Q: What does SevenNet-l3i5 (machine-learned potential) give for In₂Al₄As₅P (P3m1, no. 156)?
A: The bulk modulus is 59 GPa.

Task: estimate the DFT-r2SCAN result for SrAuZn₂Ga (I4mm, no. 107).
Answer: bulk modulus 68 GPa

Q: What does PET-OMAD-S+D3(BJ) (machine-learned potential) give for P2S3 (Pnma)?
A: The bulk modulus is 30 GPa.

Q: What does DFT-PBEsol give for Hf4GaGeC2 (P-6m2)?
A: The bulk modulus is 158 GPa.

Q: What does PET-OMAD-S (machine-learned potential) give for ZrAuIn (P4̄3m, no. 215)?
A: The bulk modulus is 95 GPa.

Task: estimate the MACE-MPA-0 (machine-learned potential) result for CrRu₂Pt₆ (C2/m, no. 12) (remark: not the ground state).
Answer: bulk modulus 253 GPa

Task: estimate the MACE-MPA-0 (machine-learned potential) result for ZrVMoN₃ (I4mm, no. 107).
Answer: bulk modulus 261 GPa

Q: What does EAM (force field) give for ZrPtNi₃Pd (Cm, no. 8) (Cm atomic arrangement with 42% mixed pairs)?
A: The bulk modulus is 183 GPa.

Q: What does DFT-PBEsol give for Ga₂PN (Pmc2₁, no. 26)?
A: The bulk modulus is 121 GPa.

Task: estimate the DFT-PBEsol result for Pd3Si (Pm-3m).
Answer: bulk modulus 209 GPa

Task: estimate the MACE-MPA-0 (machine-learned potential) result for Ta₂Ni₂GeSi (Pmc2₁, no. 26).
Answer: bulk modulus 224 GPa

Task: estimate the DFT-r2SCAN result for KScTe₂ (R3̄m, no. 166) (in the unit cell of RbScTe₂).
Answer: bulk modulus 26 GPa

Q: What does DFT-PBEsol give for Ba4SbO6 (R-3c)?
A: The bulk modulus is 79 GPa.

Task: estimate the DFT-r2SCAN result for hcp Y.
Answer: bulk modulus 41 GPa
Experiment gives it a bulk modulus of 41.2 GPa (CRC Handbook value).

Task: estimate the DFT-r2SCAN result for HfFeAs (P-62m) (on the lattice of NbFeAs) (remark: doubtful: it relaxed to a cell whose proportions differ from the given one's by over 8%).
Answer: bulk modulus 199 GPa

Task: estimate the DFT-HSE06 result for Ni₂CuGa (P4/mmm, no. 123).
Answer: bulk modulus 173 GPa

Task: estimate the PET-OMAD-S (machine-learned potential) result for Sn3Hg3Se2Te4 (C2/m) (C2/m order with 50% unlike pairs).
Answer: bulk modulus 45 GPa

Q: What does PET-OMat-S (machine-learned potential) give for Nb₃Ru₄Zn (R3̄m, no. 166)?
A: The bulk modulus is 214 GPa.

Task: estimate the PET-OMAD-S (machine-learned potential) result for Na₂Sn₃GeTe₆ (C2/m, no. 12).
Answer: bulk modulus 36 GPa

Task: estimate the DFT-r2SCAN result for HgCoS2 (R-3m).
Answer: bulk modulus 69 GPa

Q: What does DFT-HSE06 give for rock-salt ZnS (Fm-3m)?
A: The bulk modulus is 96 GPa.
As measured, it has a bulk modulus of 103.6 GPa (6-coordinate, high-pressure phase).

Q: What does DFT-PBEsol give for SrSnTi2O6 (R3)?
A: The bulk modulus is 83 GPa.

Task: estimate the DFT-PBEsol result for V₃Pt₅ (Cmmm, no. 65).
Answer: bulk modulus 270 GPa

Q: What does PET-OMat-S (machine-learned potential) give for Y₃Rh₂Au (P4/mmm, no. 123)?
A: The bulk modulus is 98 GPa.